Computed values

Calculations on As<sub>2</sub>S<sub>2</sub>Se (R-3m) with r2SCAN+D3(BJ) yield a volume of 21 Å³/atom.
With DFT-r2SCAN, we obtain for KInF<sub>3</sub> (potassium indium fluoride) (R-3) a bulk modulus K of 35 GPa.
With DFT-r2SCAN, we obtain for Hg<sub>6</sub>S<sub>5</sub>Se (P31m) a calculated band gap E<sub>g</sub> of 0.0 eV.
Calculations on BaTi<sub>2</sub>O<sub>5</sub> (barium titanium oxide) (C2/m) (at 8 GPa) with DFT-r2SCAN yield an electron effective mass m* of 0.90 mₑ.
Calculations on GeAs2 (Pa-3) with TASK yield a density of states N(E) averaged over approximately E<sub>F</sub> ± 0.4 eV of 0.294 states/eV per atom.
Calculations on intermetallic Cr<sub>3</sub>Hf<sub>4</sub> (I4/mmm) with DFT-r2SCAN yield a formation energy of 0.3 eV per atom.
Calculations on Ta<sub>6</sub>WSi (tantalum tungsten silicide) (Pm-3) with SevenNet-0 (machine-learned potential) yield a softest optical mode frequency at q = 0 (negative if unstable) of 80.25 cm-1.
With DFT-r2SCAN, we obtain for Zn<sub>4</sub>InAlO<sub>7</sub> (zinc indium aluminum oxide) (P6<sub>3</sub>/mmc) (-2.4% uniaxial strain along [1-100]) a mean lateral strain ε<sub>lat</sub> of 0.820 %.
Calculations on BeZnSe<sub>2</sub> (beryllium zinc selenide) (Pmc2<sub>1</sub>) with DFT-PBEsol yield an electron effective mass m* of 0.17 mₑ.
With DFT-PBEsol, we obtain for In5GaP5As (Pmm2) an electron effective mass m* of 0.04 mₑ.
Calculations on Ti<sub>2</sub>NbTe<sub>4</sub> (titanium niobium telluride) (C2/m) with PBEsol+DMFT yield a largest persistent d-electron local moment in the paramagnet of 0.637 μB, a max. d-shell μ<sub>inst</sub> of 1.857 μB and a quasiparticle mass renormalization of 1.590.
With DFT-HSE06, we obtain for Hf<sub>3</sub>Zr<sub>2</sub>NbN<sub>6</sub> (hafnium zirconium niobium nitride) (P3m1) a calculated band gap E<sub>g</sub> of 0.0 eV.
Calculations on BaAu2Si (P63/mmc) with DFT-r2SCAN yield a volume of 25 Å³/atom.
With DFT-PBEsol, we obtain for AlB2Sb3 (P63mc) a volume of 21 Å³/atom.
Calculations on Na<sub>3</sub>InCl<sub>6</sub> (sodium indium chloride) (R3) (at 3 GPa) with r2SCAN+SOC yield a volume of 23 Å³/atom.
With HISS, we obtain for Ta<sub>2</sub>TiMoSi<sub>4</sub> (tantalum titanium molybdenum silicide) (Pmm2) (+1% uniaxial strain along [010], other dimensions held) a calculated band gap E<sub>g</sub> of 0.0 eV.
With DFT-PBEsol, we obtain for Ag<sub>2</sub>GeTe<sub>4</sub>Zn (I-42m) a density of states N(E) averaged over approximately E<sub>F</sub> ± 0.2 eV of 0.139 states/eV per atom.
Calculations on BiIn<sub>2</sub>N (P3m1) with DFT-r2SCAN yield a formation energy of 0.1 eV per atom.
Calculations on MgMoO<sub>4</sub> (magnesium molybdenum oxide) (C2/c) with DFT-HSE06 yield a calculated band gap E<sub>g</sub> of 4.2 eV. Experiment gives MgMoO4 (C2/m) a band gap of 4.97 eV (single crystal, optical absorption edge).
Calculations on Co2P (Fm-3m) with DFT-HSE06 yield a density of states N(E) averaged over approximately E<sub>F</sub> ± 0.4 eV of 0.326 states/eV per atom, a Voigt–Reuss–Hill shear modulus of 132.3 GPa, a polycrystalline Young's modulus (Hill) of 338.9 GPa, a highest Γ-point phonon frequency of the simulation cell of 449.1 cm-1, a ν<sub>H</sub> of 0.281 and a polycrystalline longitudinal elastic wave velocity v<sub>l</sub> of 7.564 km/s.
Calculations on TiVPt<sub>2</sub>Se<sub>8</sub> (titanium vanadium platinum selenide) (P2/m) with GAM yield a magnetization M of 0.1 μB/atom.
Calculations on intermetallic Hf<sub>2</sub>V<sub>3</sub>Rh (R-3m) with SevenNet-0 (machine-learned potential) yield a formation energy of -0.3 eV per atom.
With BEEF-vdW, we obtain for TiWNiSi<sub>3</sub> (titanium tungsten nickel silicide) (Amm2) a density of states N(E) averaged over approximately E<sub>F</sub> ± 0.2 eV of 0.516 states/eV per atom.
With DFT-r2SCAN, we obtain for Ag<sub>2</sub>MgSeSnTe<sub>3</sub> (Amm2) (Cm order with 42% unlike pairs) a ρ<sub>calc</sub> of 5.331 g/cm^3, a mean distance to the closest neighbouring atom of 2.709 Å, a cell parameter a of 8.864 Å, a b-axis length of 8.977 Å and a c-axis lattice parameter of 12.85 Å.